First-principles data

| formula | symmetry | method | remark | volume [Å³ per atom] | lab value |
|---|---|---|---|---|---|
| monoclinic LuS2 (lutetium sulfide) | P21/c, No. 14 | PBEsol | - | 18.4 | - |
| monoclinic Ca2Pt2In intermetallic | C2/c, No. 15 | PBEsol | - | 22.1 | - |
| monoclinic Mn2Co2Ni5 intermetallic | C2/m, No. 12 | r2SCAN | - | 11.3 | - |
| monoclinic MnCo4In3 intermetallic | C2/m, No. 12 | SevenNet-0 (machine-learned potential) | - | 14.4 | - |
| monoclinic Cd2Ge2PSb3 | C2, No. 5 | r2SCAN | - | 29.0 | - |
| monoclinic SrSnSeS | Cm, No. 8 | r2SCAN | - | 28.5 | - |
| orthorhombic NbMoSe4 (niobium molybdenum selenide) | Pmma, No. 51 | r²SCAN+rVV10 | - | 21.4 | - |
| hexagonal Ta3V3SiGe2 | P-62m, No. 189 | r2SCAN | - | 15.1 | - |
| monoclinic Sn2Sb3O10 | C2/m, No. 12 | SevenNet-l3i5 (machine-learned potential) | - | 13.9 | - |
| orthorhombic Sn3Si2 (tin silicide) | Imm2, No. 44 | PBEsol | - | 27.9 | - |
| tetragonal Y4NbN5 (yttrium niobium nitride) | I4, No. 79 | PET-OMAD-S (machine-learned potential) | doubtful | 13.2 | - |
| tetragonal Yb2H2BrCl | P4mm, No. 99 | mBEEF | - | 18.7 | - |
| orthorhombic TaFeIr6 intermetallic | Pmma, No. 51 | PBEsol | not the ground state | 14.1 | - |
| orthorhombic La6HfSc2 intermetallic | Immm, No. 71 | PET-OMat-S (machine-learned potential) | - | 32.1 | - |
| hexagonal V4AgGaC2 (vanadium silver gallium carbide) | P-6m2, No. 187 | MACE-MPA-0 (machine-learned potential) | - | 12.5 | - |
| cubic Tl2ReCl6 (thallium rhenium chloride) | Fm-3m, No. 225 | PBEsol | not the ground state | 25.6 | - |
| monoclinic InGa2S4 (indium gallium sulfide) | Pm, No. 6 | r²SCAN+D3(BJ) | - | 20.2 | - |
| tetragonal PbSnO3 (lead tin oxide) | I4/mcm, No. 140 | r2SCAN | - | 13.5 | PbSnO3 (Fd-3m): volume = 15.39 Å³/atom (diffraction) |
| trigonal NbW2 intermetallic | P-3m1, No. 164 | MACE-MPA-0 (machine-learned potential) | - | 16.7 | - |
| orthorhombic NiCu3 intermetallic | Pmmn, No. 59 | r²SCAN+rVV10 | - | 11.0 | - |
| B11 TiAg | P4/nmm | PBEsol | - | 16.6 | TiAg (P4/mmm): volume = 17.17 Å³/atom (diffraction) |
| monoclinic Ta2ZnBr2Cl4 | C2/m, No. 12 | rev-vdW-DF2 | - | 21.7 | - |
| monoclinic Ru3CuAl8 intermetallic | C2/m, No. 12 | MACE-MPA-0 (machine-learned potential) | - | 13.9 | - |
| rock salt NpS | - | PET-OMat-S (machine-learned potential) | - | 20.8 | - |